Computed values

Within r2SCAN, Mo1 Sb4 Zr1 (space group Cm) is found to have a calculated band gap including spin-orbit coupling of 0.00 eV.

In experiments on C11H8BrNO3 (P-1), the volume is 11.15 Å³/atom (93 K, diffraction). C11H8BrNO3 (space group P-1) was studied in r2SCAN+rVV10, where its volume equals 10.6 Å^3/atom.